Simulation summary

Compound & Symmetry & Case & observed & Theory & Remark & Result \\
\hline
LaSc5Rh4 & P4/mmm & (101) surface, 12.6 Å film & - & rMS-RPBEl & doubtful: it includes the strain energy of another functional's geometry & surface energy 1.7 J/m² \\
MgO7Zn6 & No. 44 & - & - & DFT (r2SCAN) & - & lattice constant a 3.225 Å; lattice constant b 22.54 Å; lattice constant c 4.545 Å \\
GeMnSc & No. 189 & - & a = 6.677 Å & DFT-PBEsol & - & lattice constant a 6.516 Å; lattice constant c 3.857 Å; density 6.060 g/cm³; mean distance to the nearest neighbour 2.561 Å; shortest distance between two atoms 2.439 Å \\
(110) TaZn4Zr5 surface & No. 123 & 4.7 Å thick film & - & hybrid DFT (HSE06) & - & work function 3.7 eV \\
(100) In2O3Ti surface & No. 62 & 17.9 Å thick film & - & DFT (r2SCAN) & - & ionization potential 4.6 eV \\
(110) NZnZr3 surface & No. 63 & 9.5 Å thick film & - & HSEsol & - & density of states within about 0.2 eV of the Fermi level 0.615 states/eV per atom \\
SnGe3 & Cmcm & (001) surface, 8.3 Å film, hydrogen-capped & - & DFT-PBEsol & - & ionization potential 4.4 eV \\
SnSi5C6 & R3 & - & - & SevenNet-0+D3(BJ) (machine-learned potential) & - & bulk modulus 214 GPa \\
rock-salt PbTe & Fm-3m & Nb substituting for Pb, 1 in 16 & - & DFT (LDA) & doubtful: the moment doesn't fit the electron count, so bands are partly filled on this k-mesh & net spin moment of the cell 2.622 μB; largest spin moment on one atom 2.086 μB \\
C5Ta3TiV & No. 160 & Zr at the Ta position (site 3 of 3), substitution level 1/12 & - & BLYP & doubtful: the cells may differ in a second way, such as a distortion that only some of them made, so their differences needn't come from the stated change & density of states within about 0.4 eV of the Fermi level 0.339 states/eV per atom \\
Cl4MgTl2 & No. 12 & - & - & PET-MAD-S 1.6 (machine-learned potential) & - & volume 27 Å³ per atom \\
(010) BiFeSc4 surface & No. 15 & 12.4 Å thick film & - & hybrid DFT (HSE06) & doubtful: it includes the strain energy of another functional's geometry & surface energy 0.6 J/m² \\
Ca2SnSe4 & Pbam & (010) surface, 11.7 Å film & - & hybrid DFT (HSE06) & - & surface energy 0.6 J/m² \\
(100) AsCdCs surface & No. 129 & 13.8 Å thick film & - & HISS & - & electron affinity 2.2 eV \\
FeCo2SiGe & Pmma & - & - & OFR2 & - & net moment 0.5 μB per atom \\
(001) CuPd2Pt surface & No. 63 & 7.6 Å thick film & - & DFT (r2SCAN) & - & work function 5.2 eV \\